Formula, Space group, Method, Calculated bandgap energy [eV], measured
Cs4(CN)I3, "R3m, No. 160", HSE06, 5.06, -
MgAl2TeSe3, "P2/m, No. 10", HSE06, 2.23, -
K2SrTc2O5F2, "P4/nmm, No. 129", HSE06, 2.07, -
CaMnO(SeO3), "P2_1/c, No. 14", r2SCAN+U, 2.90, -
Si2BAs, "P-4, No. 81", HSE06 with spin-orbit coupling, 0.12, -
Rh3Te8, "P2_1/c, No. 14", r2SCAN, 0.00, -
Y3ZrO6, "R-3, No. 148", HSE06 with spin-orbit coupling, 0.45, -
Ca10(PO4)6S, "P-3, No. 147", HSE06, 5.20, -
KCrSe2, "Fd-3m, No. 227", HSE06, 1.27, -
MgTa, P4/mmm, r2SCAN, 0.00, -
Ca3IrO6, "P2_1/c, No. 14", HSE06, 1.83, -
corundum-type Ti2O3, "R-3c, No. 167", r2SCAN, 0.00, "band gap = 0.2 eV (corundum, optical conductivity)"
ZrTcO4, "P2/c, No. 13", HSE06, 3.19, -
Al4GeC2, "P2_1, No. 4", r2SCAN, 0.85, -
SiAs2S5, "P-1, No. 2", r2SCAN+rVV10, 2.24, -
YB3O6, "P-1, No. 2", r2SCAN+rVV10, 6.18, -